First-principles data

r2SCAN predicts that the (105) surface of GdCo2Ga2 (I4/mmm) has a surface formation energy of 1.2 J/m^2.
r2SCAN gives the (110) surface of WFe2CoP2 (Pmn21) an electron work function of 4.5 eV.
a photovoltaic cell's simulation (drift-diffusion, with HSE06's gap and AMSET on r2SCAN's bands) gives TeS5 (C2) (light: 450, lifetime: 1, gap: HSE06, bands: semilocal) a ηPV (450 nm laser illumination) of 50.7 %, a Voc under 450 nm laser irradiation of 1.65 V, a short-circuit current density Jsc normalized to laser irradiance at 450 nm of 352 mA/W and a FF under 450 nm laser irradiation of 87 %.
HSE06 predicts that Hf2ON2 (Cmc21) has a calculated energy band gap of 4.5 eV.
r2SCAN predicts that InAuBaO4 (P2_1/m) has a mass density of 7.45 g/cm³, an energy relative to the most stable decomposition products of 32 meV/atom and an energy of cohesion of 4.41 eV/atom.
r2SCAN+rVV10 predicts that Y4O5 (I2_12_12_1) has a volume of 17 A^3/atom.
r2SCAN predicts that La2O3 (Pbcn) has a volume of 17 A^3/atom. In the lab, La2O3 (Ia-3) shows a volume of 18.62 Å³/atom (diffraction).
r2SCAN+rVV10 predicts that Y2Rh3AuZn2 (P4/mmm) has a volume of 17 A^3/atom.
r2SCAN predicts that Zn3MgS4 (C2) has a mass density of 4.08 g/cm³, an energy relative to the most stable decomposition products of 156 meV/atom and an energy of cohesion of 3.24 eV/atom.
r2SCAN predicts that SnZnCuCrVMg (Cm) has a heat of formation of 0.0 eV/atom.
r2SCAN+U predicts that V3NbO8 (C2) has a bulk modulus B of 202 GPa.
DD-r2SCANH with spin-orbit coupling gives InI2 (Pnna) an Eg^dir − Eg (DD-r2SCANH) of 0.00 eV.
r2SCAN predicts that rocksalt CdS (Fm-3m) has a net spin moment of 0.0 μB/atom.
r2SCAN gives Ta3La2NaO11 (Pn-3) a calculated energy band gap of 2.4 eV.
PBEsol gives the SnTl2S2(011) surface (Fddd) (remark: perhaps lowered by a distortion) a surface formation energy of 0.2 J/m^2.
r2SCAN gives ZrHf2FeN5 (C2/m) a mass density of 8.69 g/cm³, an energy relative to the most stable decomposition products of 40 meV/atom, an energy of cohesion of 6.66 eV/atom and a density of states at the Fermi level of 0.04 per eV per atom.